Computed values

Calculations on K2BeSnSb2 (R3m) with r2SCAN meta-GGA yield a theoretical band gap of 1.3 eV.
With HSE06+D3, we obtain for KMg2InCl6 (P2_1/m) a theoretical band gap of 4.4 eV.
Calculations on PdBi (P63/mmc) with r2SCAN meta-GGA yield a theoretical band gap of 0.0 eV. Experimentally, PdBi (orthorhombic, Cmc21) has a band gap of 0 eV (a metal, no gap).
Calculations on CsSrF3 (Pm-3m) with HSE06 hybrid DFT yield a theoretical band gap of 8.4 eV.
Calculations on LaIrC (P2_13) with r2SCAN meta-GGA yield a theoretical band gap of 0.0 eV.
With HSE06 hybrid DFT, we obtain for Ba2(BH4)As (R3m) a theoretical band gap of 1.6 eV.
Calculations on LiW3O9 (P-3m1) with r2SCAN meta-GGA yield a theoretical band gap of 0.0 eV.
Calculations on PbSnI4 (P2/m) with rev-vdW-DF2 yield a theoretical band gap of 1.9 eV.
With r2SCAN meta-GGA, we obtain for quartz-type AlAsO4 a theoretical band gap of 5.0 eV.
With DD-r²SCANH with spin-orbit coupling, we obtain for alpha-Bi2Ti4O11 a theoretical band gap of 4.0 eV. In the lab, it shows an optical gap of 3.24 eV (monoclinic, powder, UV-Vis diffuse reflectance).
With HSE06+D3, we obtain for Cu9Ga13S24 (P-4) a theoretical band gap of 1.8 eV.
Calculations on BaSrYSbO6 (F-43m) with DD-r²SCANH with spin-orbit coupling yield a theoretical band gap of 7.1 eV.
Calculations on ordered Hf0.5Zr0.5NI (Pmm2) with HSE06 hybrid DFT yield a theoretical band gap of 2.4 eV.
Calculations on chalcopyrite BeGeN2 with HSE06 hybrid DFT yield a theoretical band gap of 4.5 eV. As measured, BeGeN2 (Pmc21) has a band gap of 4.9 eV (powder, diffuse reflectance).
With HSE06 hybrid DFT, we obtain for CsCu2O(OH) (Cm) a theoretical band gap of 2.4 eV.
Calculations on CsZnAs (P6_3/mmc) with HSE06 hybrid DFT yield a theoretical band gap of 1.1 eV.
With HSE06 hybrid DFT, we obtain for Ra2IBrF2 (P4mm) a theoretical band gap of 5.5 eV.
Calculations on AlSnSbO6 (P312) with HSE06 hybrid DFT yield a theoretical band gap of 3.6 eV.
With vdW-DF3-opt2, we obtain for LiBrO3·H2O (P1) a theoretical band gap of 3.8 eV.
With HSE06 hybrid DFT, we obtain for AgBiTe2 (R-3m) a theoretical band gap of 0.3 eV. In the lab, AgBiTe2 (rocksalt (B1), Fm-3m) shows a band gap of 0.3 eV.
With DD-r²SCANH with spin-orbit coupling, we obtain for SnPO3F (Cc) a theoretical band gap of 6.9 eV.
Calculations on AlPS4 (I-4) with optB86b-vdW yield a theoretical band gap of 2.1 eV.
With QSGW, we obtain for ordered In0.5Ga0.25Al0.25P (I-42m) a theoretical band gap of 2.5 eV. Experiment gives In0.5Ga0.25Al0.25P (alloy, F-43m) a band gap of 2.25 eV (disordered alloy, at direct-indirect crossover composition).
Calculations on BaCu2Ge2 (I4/mmm) with DFT (PBEsol) yield a theoretical band gap of 0.0 eV.
Calculations on Pb2ZnWO6 (R3) with HSE06 hybrid DFT yield a theoretical band gap of 3.6 eV.
Calculations on LiBiO2 (Ibam) with HSE06 hybrid DFT yield a theoretical band gap of 3.2 eV.
With HSE06 hybrid DFT, we obtain for MoTeO5 (P21) a theoretical band gap of 3.4 eV.
Calculations on CaHF (Pnma) with HSE06 hybrid DFT yield a theoretical band gap of 5.7 eV.
With GW (G0W0 from HSE06), we obtain for SnS (Pnma) (start: HSE06) a theoretical band gap of 0.7 eV. Experimentally, it has a band gap of 1.06 eV (single crystal, XPS and inverse photoemission).
Calculations on RbLiO (P4/nmm) with r2SCAN meta-GGA yield a theoretical band gap of 2.3 eV.
With HSE06 hybrid DFT, we obtain for Cs3BiBr6 (C2/c) a theoretical band gap of 4.0 eV.
Calculations on GeH2·NH3·H2O (P2_1) with HSE06 hybrid DFT yield a theoretical band gap of 3.8 eV.